Simulation summary

r²SCAN+rVV10 run on trigonal GST-147 finished: unit cell dimension a = 4.269 Å, lattice constant c = 24.14 Å [experimental value: a = 4.21, c = 23.65 Å (hexagonal)]
rVV10 run on 2H-niobium disulfide finished: unit cell dimension a = 3.376 Å, lattice constant c = 12.00 Å [experimental value: a = 3.31, c = 11.89 Å (2H, diffraction)]
DFT (r2SCAN) run on RhPt₅ (space group P4/mmm, #123) finished: unit cell dimension a = 2.764 Å, lattice constant c = 11.80 Å, crystal density = 19.86 g/cm^3, ⟨dNN⟩ = 2.741 Å, smallest interatomic separation = 2.718 Å
DFT (r2SCAN) run on CoPS (space group Pca21), Ni substituting for Co, 1 in 8 finished: unit cell dimension a = 5.414 Å, lattice constant b = 5.437 Å, lattice constant c = 5.406 Å, avg. dopant–NN distance (6 neighbors) = 2.297 Å, atomic volume change ΔΩ/Ω0 = 0.801 %
DFT (PBEsol) run on Sc3Pd7 (space group P-1) finished: unit cell dimension a = 4.007 Å, lattice constant b = 5.564 Å, lattice constant c = 7.518 Å
DFT (r2SCAN) run on In5Al3N8 (space group Pm), S substituting for N (site 1 of 6), 1 in 16 finished: unit cell dimension a = 5.469 Å, lattice constant b = 6.823 Å, lattice constant c = 5.968 Å, avg. dopant–NN distance (4 neighbors) = 2.456 Å, atomic volume change ΔΩ/Ω0 = 3.756 %
hybrid DFT (HSE06) run on SnZrCl₆ (space group R3̄, #148), substitutional copper impurity at the tin site (CuSn), 1/4 substitution (remark: doubtful: the cells may differ in a second way, such as a distortion that only some of them made, so their differences needn't come from the stated change) finished: unit cell dimension a = 6.729 Å, lattice constant c = 18.82 Å, atomic volume change ΔΩ/Ω0 = 7.882 %
r²SCAN+D3(BJ) run on BiSb₅SeTe₈ (space group P1, #1) finished: unit cell dimension a = 4.268 Å, lattice constant b = 11.29 Å, lattice constant c = 11.51 Å
DFT (r2SCAN) run on Si₄CGe₃ (space group C2, #5) finished: unit cell dimension a = 11.69 Å, lattice constant b = 5.252 Å, lattice constant c = 10.41 Å
DFT (PBEsol) run on MgCr₂Te₄ (space group I4₁/amd, #141) finished: unit cell dimension a = 8.117 Å, lattice constant c = 11.45 Å
DFT (r2SCAN) run on ordered Ge₁.₅Si₂.₅C₃ (space group P1, #1), substitutional boron impurity at the carbon site (BC) (site 6 of 6), 1/12 substitution finished: unit cell dimension a = 3.194 Å, lattice constant b = 5.662 Å, lattice constant c = 10.13 Å, avg. dopant–NN distance (4 neighbors) = 1.966 Å, atomic volume change ΔΩ/Ω0 = 1.101 %
DFT (r2SCAN) run on Sr₂LaCu₉ (space group C2/m, #12), substitutional zinc impurity at the copper site (ZnCu) (site 3 of 3), 1/27 substitution finished: unit cell dimension a = 9.216 Å, lattice constant b = 5.317 Å, lattice constant c = 9.020 Å, avg. dopant–NN distance (7 neighbors) = 2.636 Å, atomic volume change ΔΩ/Ω0 = 0.622 %